Within PBEsol, NbC on eleven AlN monolayers on GaN at a strain of +0%, with In located in channel plane 2 (remark: planes in order from the GaN) is found to have an areal carrier density of 19.9 10¹²/cm², an average barrier height of 1.98 eV, a lowest buckling distance among the nitride planes of 0.56 Å, a depth of the confined electron gas of 3.63 Å and an energy splitting between quantized subbands of 0.831 eV. Within PBEsol, Pt2PbSn [P-6m2] is found to have a magnetization M of 0.0 μB/atom. Within PBE, La3Lu(100) [Pm-3m] is found to have a surface energy of 0.8 J/m². Hf4CS [P-6m2] was studied in r²SCAN, where its surface energy of the most stable facet and termination equals 1.53 J/m² and its WF of the most easily formed facet in its most stable termination equals 5.05 eV. Cs3TeI [P21/m] was studied in r²SCAN+rVV10, where its mean atomic volume equals 56 Å3/atom. Within r²SCAN, SrGeCl4 [P21] is found to have a stabilisation energy of the self-trapped hole relative to the delocalised hole of 0.92 eV and a hole polaron level above the VBM of 2.25 eV. BaNb2O6 [Pbam] was studied in HSE06, where its theoretical E_gap equals 4.1 eV. When BaNb2O6 (C2221) is measured, the band gap is 3.84 eV (powder, diffuse reflectance). Within r²SCAN, OsZn2H6 [P21/c] is found to have a mean atomic volume of 9 Å3/atom.